DFT results

Compound & Symmetry & Case & Functional & Remark & Calculated band gap [eV] & measured \\
\hline
Rb2AgNbS4(0 1 0) & Fddd & 13.5 Å film & rev-vdW-DF2 & - & 1.7 & - \\
Al3GaTe2Se2 & Cm & - & HSE06+D3 & - & 1.7 & - \\
SrCuO2(1 0 0) & Cmcm & 8.9 Å film & GGA-PBEsol & - & 0.0 & SrCuO2 (Cmcm): optical gap 1.42 eV (roughly, for light polarised along the Cu–O chains, at 300 K, by optical absorption and photoreflectance, on a single crystal) \\
MgB2F8 & C2/m & 2D form, 2 layers & r2SCAN+D3(BJ) & - & 9.1 & - \\
TiNbPd14 & Cmmm & - & HSE06 hybrid DFT & - & 0.0 & - \\
Sc4S5Se(0 1 0) & C2/m & 3.7 Å film & GGA-PBEsol & - & 1.6 & - \\
ZrTiZnGa(1 0 0) & I-4m2 & 4.1 Å film & r2SCAN+D3(BJ)-ATM & - & 0.0 & - \\
MgAc2O4(1 0 0) & I4/mmm & 9.8 Å film & HSE06 hybrid DFT & - & 3.1 & - \\
RhCo2Al3 & P4/mmm & (110) surface, 6.1 Å film & HSE06 hybrid DFT & - & 0.0 & - \\
AgCuIn2S4(1 0 0) & I-42m & 14.1 Å film & HSE06 hybrid DFT & - & 1.2 & - \\
MgZn2S3(0 1 0) & Imm2 & 11.6 Å film & sX-LDA & - & 3.4 & - \\
Cs2VF4 & I4/mmm & - & r2SCAN+D3(BJ)-ATM & not the ground state & 1.9 & - \\
Co2Ni2CuRu2 & Pm & - & HSE06 hybrid DFT & - & 0.0 & - \\
RuCo4Ag3 & P1 & - & BEEF-vdW & - & 0.0 & - \\
MgAgBi(1 1 0) & F-43m & 11.7 Å film & MVS & - & 0.0 & - \\
HfTiAuCu(1 1 0) & P4mm & 11.6 Å film & HISS & - & 0.0 & - \\
BiAsS3(0 1 0) & Pnma & 5.7 Å film & HISS & - & 2.0 & - \\
AgGaTe2(0 1 0) & P21/c & 12.2 Å film & HSE06 hybrid DFT & - & 1.9 & bulk AgGaTe2 (chalcopyrite, I-42d): band gap 1.32 eV (300 K) \\
Fe2Co & I4/mmm & - & GGA-PBEsol & - & 0.0 & - \\
Mg2Ir3Zn3(0 1 0) & Amm2 & 5.9 Å film & DFT-LDA & - & 0.0 & - \\
CdHg2Zn2Se5 & I-4m2 & - & HSE06 hybrid DFT & - & 0.9 & - \\
Pt7Ni4(1 0 0) & P-1 & 13.6 Å film & r2SCAN meta-GGA & - & 0.0 & - \\
Mg3V2O8 & R-3m & (0001) surface, 13.7 Å film & HSE06 hybrid DFT & - & 2.9 & bulk Mg3V2O8 (Cmce): optical gap 3.85 eV (fundamental absorption boundary, optical absorption) \\
InClBr2 & C2 & 2D form, 3 layers & r2SCAN meta-GGA & - & 3.5 & - \\
ZrAuZn2 & Fm-3m & - & GGA-PBEsol & - & 0.0 & - \\
Zr2TaSi2 & P4/mbm & (100) surface, 13.7 Å film & r2SCAN meta-GGA & - & 0.0 & - \\
AuCuGa2O4(11-20) & P-6m2 & 4.5 Å film & r2SCAN+D4 & - & 0.7 & - \\
Sc4PdIn3(1 1 0) & P4/mmm & 7.0 Å film & HSE06 hybrid DFT & - & 0.0 & - \\
HgZn2S2Se(11-20) & R3m & 9.8 Å film & GGA-PBEsol & - & 1.2 & - \\
Zr2BiO2(1 0 1) & I4/mmm & 3.5 Å film & DFT-LDA & - & 0.0 & - \\
Sc2Si3(1 0 0) & Fdd2 & 4.5 Å film & DFT-LDA & - & 0.0 & - \\
Ca2PtO4(1 0 0) & Pbam & 11.4 Å film & r2SCAN meta-GGA & - & 0.8 & - \\